Benchmark for MgSi2B12 (Pnma)

Volume. Calculations give 9.36 Å³/atom with r2SCAN+rVV10 and 9.39 Å³/atom with r2SCAN. Measurements give 9.35 Å³/atom (diffraction).